Na2LiGaAs2 (Cmce) by PBE0@PBE => calculated smallest direct gap 1.940 eV
Sb$_2$Te$_3$ (No. 62), sheet, 1-layer by HSE06@PBE => calculated smallest direct gap 1.209 eV
(010) Mg$_2$ZnSi$_3$N$_6$ surface (No. 8), slab thickness = 13.8 Å by GGA-PBE => calculated smallest direct gap 1.192 eV
(11$\bar{2}$0) lonsdaleite Ge surface, 12.2 Å film with H-terminated surfaces by RPBE => calculated smallest direct gap 0.953 eV
SnPb$_3$O$_4$ (No. 107), sheet, 1-layer by LDA => calculated smallest direct gap 2.386 eV
GeSb$_2$Se$_2$Te$_2$ (No. 160) by LDA => calculated smallest direct gap 0.523 eV
PbSbO$_2$Br (No. 107) by RPBE => calculated smallest direct gap 1.873 eV [experiment: PbSbO2Br (alloy, I4/mmm): band gap = 2.67 eV (UV/Vis diffuse reflectance)]
(11$\bar{2}$0) wurtzite BN surface, slab thickness = 5.1 Å by HSE06@PBE => calculated smallest direct gap 5.433 eV [experiment: BN (hexagonal layered, P63/mmc): smallest direct gap = 6.36 eV (film, 300 K, photocurrent excitation spectroscopy)]